{"compound": "W2Mo2Se7Te", "space_group": "P3m1, #156", "method": "DFT-HSE06", "calculated minimum direct band gap [eV]": 1.217}
{"compound": "Ga3ScO6", "space_group": "Cm, #8", "method": "DFT-PBEsol", "calculated minimum direct band gap [eV]": 2.701}
{"compound": "YScLa2O6", "space_group": "P21/c", "method": "DFT-PBE", "calculated minimum direct band gap [eV]": 4.329}
{"compound": "TlGeI3", "space_group": "R3m, #160", "method": "GW (G0W0 from PBE)", "calculated minimum direct band gap [eV]": 1.439}
{"compound": "GaAlO3", "space_group": "R3c, #161", "system": "+2.4% biaxial strain in the (0001) plane, other dimensions held", "method": "DFT-PBEsol", "calculated minimum direct band gap [eV]": 3.449, "experiment": "GaAlO3 (alloy, R-3c): band gap = 6.45 eV (film, XPS energy-loss onset)"}
{"compound": "Y2O3", "space_group": "P21/m", "method": "GLLB-SC", "calculated minimum direct band gap [eV]": 5.861, "experiment": "Y2O3 (Ia-3): optical gap = 5.61 eV (polycrystal, Tauc analysis of the UV absorption edge)"}
{"compound": "Hf2ZrS6", "space_group": "P-3m1", "method": "HSE06@PBE", "calculated minimum direct band gap [eV]": 2.614}
{"compound": "SnSiO4", "space_group": "Cmmm, #65", "system": "+0.5% biaxial strain in the (010) plane", "method": "GW (G0W0 from LDA)", "calculated minimum direct band gap [eV]": 4.118}
{"compound": "2H-gallium arsenide", "method": "DFT-HSE06", "calculated minimum direct band gap [eV]": 0.759, "experiment": "GaAs (sphalerite, F-43m): band gap = 1.43 eV (at Γ)"}
{"compound": "YSc2N3", "space_group": "P-3m1, #164", "method": "MS2", "calculated minimum direct band gap [eV]": 1.029}
{"compound": "KLiTa2O6", "space_group": "R3", "method": "HSE06@PBE", "calculated minimum direct band gap [eV]": 4.671}
{"compound": "vacancy-ordered double perovskite cesium chloroplatinate", "space_group": "Fm-3m, #225", "method": "GLLB-SC", "calculated minimum direct band gap [eV]": 3.590, "experiment": "optical gap = 2.16 eV (powder)"}
{"compound": "AlBN2", "space_group": "P3m1, #156", "system": "+3% biaxial strain in the (0001) plane, other dimensions held", "method": "GLLB-SC", "calculated minimum direct band gap [eV]": 6.065}
{"compound": "BaGa2Si2O8", "space_group": "P-3, #147", "method": "DFT-PBE", "calculated minimum direct band gap [eV]": 4.372}
{"compound": "AlN", "space_group": "F-43m", "system": "on the lattice of GaN", "method": "DFT-PBE", "calculated minimum direct band gap [eV]": 3.159, "experiment": "AlN (F-43m): smallest direct gap = 5.93 eV (film, spectroscopic ellipsometry)"}
{"compound": "GaS", "system": "sheet", "method": "HSE06@PBE", "calculated minimum direct band gap [eV]": 3.628}
{"compound": "CaZn3O4", "space_group": "R3m", "system": "-3.6% uniaxial strain along [11-20], other dimensions held", "method": "HSE06+D4", "calculated minimum direct band gap [eV]": 2.492}
{"compound": "LiBiCl4", "system": "free-standing 2D crystal, +0.75% biaxial strain in its plane", "method": "HSE06@PBE", "calculated minimum direct band gap [eV]": 4.053}
{"compound": "ScGa2AlO6", "space_group": "R3, #146", "method": "GLLB-SC", "calculated minimum direct band gap [eV]": 6.459}
{"compound": "monoclinic lithium zirconate", "space_group": "C2/c, #15", "system": "+0.5% biaxial strain in the (001) plane", "method": "RPBE", "calculated minimum direct band gap [eV]": 3.892, "experiment": "unstrained Li2ZrO3 (C2/c): smallest direct gap = 5.5 eV (powder, UV-vis diffuse reflectance)"}
{"compound": "cubic strontium fluoride", "space_group": "Fm-3m, #225", "system": "+1% biaxial strain in the (110) plane, other dimensions held", "method": "GW (G0W0 from PBE)", "calculated minimum direct band gap [eV]": 10.22}
{"compound": "rock salt silver chloride", "system": "+3% uniaxial strain along [001], other dimensions held", "method": "PBE0@PBE", "calculated minimum direct band gap [eV]": 4.846, "experiment": "unstrained AgCl (Fm-3m): smallest direct gap = 5.15 eV (single crystal, direct transition at zone centre)"}
{"compound": "zirconium nitride bromide (ZrNBr)", "system": "free-standing 2D crystal, -1% biaxial strain in its plane", "method": "DFT-PBEsol", "calculated minimum direct band gap [eV]": 1.884}
{"compound": "Sc4InBN6", "space_group": "P3m1, #156", "method": "DFT-PBEsol", "calculated minimum direct band gap [eV]": 0.990}
{"compound": "wurtzite beryllium telluride", "space_group": "P6_3mc, #186", "system": "+0.75% biaxial strain in the (0001) plane", "method": "HSEsol", "calculated minimum direct band gap [eV]": 3.348, "experiment": "unstrained BeTe (F-43m): smallest direct gap = 4.1 eV (298 K)"}
{"compound": "Mo2SSe3", "system": "free-standing 2D crystal", "method": "optB86b-vdW", "calculated minimum direct band gap [eV]": 1.474}
{"compound": "GaTe", "system": "sheet", "method": "DFT (LDA)", "calculated minimum direct band gap [eV]": 1.877}
{"compound": "Mg6ZnO7", "space_group": "C2/m, #12", "system": "-0.5% biaxial strain in the (100) plane", "method": "r2SCAN+D3(BJ)", "calculated minimum direct band gap [eV]": 4.922}
{"compound": "ScInN2", "space_group": "R-3m, #166", "system": "at 12 GPa", "method": "PBE0", "calculated minimum direct band gap [eV]": 4.987}
{"compound": "Al4SbP3", "space_group": "P-43m, #215", "method": "GW (G0W0 from PBE)", "calculated minimum direct band gap [eV]": 1.150}
{"compound": "MgCdZnS3", "space_group": "P3m1", "method": "GW (G0W0 from PBE)", "calculated minimum direct band gap [eV]": 2.682}
{"compound": "KLaTi2O6", "space_group": "Pmm2, #25", "method": "DFT-HSE06", "calculated minimum direct band gap [eV]": 3.527}